{"formula": "Sc3Ag3InSe8", "sg": "R-3m", "case": "neutral scandium self-interstitial (Sc_i), 30 atoms per supercell", "xc": "r2SCAN meta-GGA", "D(E) averaged from about 0.4 eV below to about 0.4 eV above E_F [states/eV per atom]": 0.154}
{"formula": "UWN4", "sg": "P4/mmm", "xc": "r2SCAN+SOC", "atomic volume [Å³/atom]": 10.9}
{"formula": "NiAs-type ZrTe", "xc": "HSE06 hybrid DFT", "atomic volume [Å³/atom]": 23.5, "measured": "volume 22.49 Å³/atom (diffraction)"}
{"formula": "hexagonal diamond Si", "sg": "P63/mmc", "xc": "PET-MAD-S 1.6 (machine-learned potential)", "atomic volume [Å³/atom]": 20.2, "measured": "Si (Fd-3m): volume 20.02 Å³/atom (diffraction)"}
{"formula": "Sc3AsTe3", "sg": "P2_1/m", "case": "(010)-oriented surface, film 9.9 angstroms in thickness", "xc": "r2SCAN+SOC", "remark": "doubtful: it includes the strain energy of another functional's geometry", "surface energy γ [J/m2]": 0.72}
{"formula": "ordered In0.5Al0.5Te", "sg": "R3m", "case": "(11-20)-oriented surface, film 10.1 angstroms in thickness", "xc": "BEEF-vdW", "ionization energy [eV]": 4.92}
{"formula": "Ag2MnI4", "sg": "P-42m", "case": "substitutional gallium on the manganese site (Ga_Mn), 1/4 substitution", "xc": "optPBE-vdW", "total spin magnetic moment of the cell [Bohr magnetons]": 16, "maximum site-projected spin moment [Bohr magnetons]": 4.238}
{"formula": "Sr2La2CoTe2O12", "sg": "R-3", "xc": "HSE06 hybrid DFT", "remark": "doubtful: two programs disagree under PBEsol", "calculated density [g/cm³]": 6.385, "length of lattice vector a [angstrom]": 5.656}